Simulation summary

At the HSE06+D3 level, orthorhombic LuAlTe3 (space group Pnnm) shows a calculated least direct gap of 1.47 eV, a calculated band gap with spin-orbit coupling of 1.17 eV, a density of 6.20 g/cm³ and an energy above competing phases of 17 meV/atom. At the HSE06 hybrid DFT level, rhombohedral La7BiO12 (space group R-3) shows a calculated least direct gap of 4.33 eV. According to HSE06 hybrid DFT, monoclinic SmTiO2N (space group Pc) (remark: 4f levels left out) has a calculated least direct gap of 3.18 eV. At the HSE06 hybrid DFT level, trigonal ordered CuIn0.5Ga0.5O2 (space group P-3m1) shows a calculated least direct gap of 3.02 eV. According to HSE06 hybrid DFT, tetragonal MgZnSnO4 (space group P4122) has a calculated least direct gap of 4.18 eV. At the HSE06 hybrid DFT level, cubic Ca3ZnO4 (space group I-43m) shows a calculated least direct gap of 4.93 eV. At the HSE06 hybrid DFT level, monoclinic Ca(BF4)2 (space group P21/c) shows a calculated least direct gap of 10.77 eV. According to HSE06 hybrid DFT, β-Li3TaO4 (space group C2/c) has a calculated least direct gap of 6.38 eV, a calculated band gap with spin-orbit coupling of 6.26 eV, a density of 5.92 g/cm³ and an energy above competing phases of -21 meV/atom. Experiment gives Li3TaO4 (C2/c) a smallest direct gap of 4.85 eV (diffuse reflectance). At the HSE06 hybrid DFT level, monoclinic Sn7Nb4O24 (space group P2/m) shows a calculated least direct gap of 3.76 eV. According to HSE06 hybrid DFT, trigonal NiCo2MnNb2O9 (space group P-3) has a calculated least direct gap of 2.91 eV. According to HSE06 hybrid DFT, tetragonal Au2MoO4 (space group P4/nbm) has a calculated least direct gap of 1.77 eV. At the r2SCAN meta-GGA level, orthorhombic In16Sn16O55Se (space group Cmm2) shows a calculated least direct gap of 0.66 eV.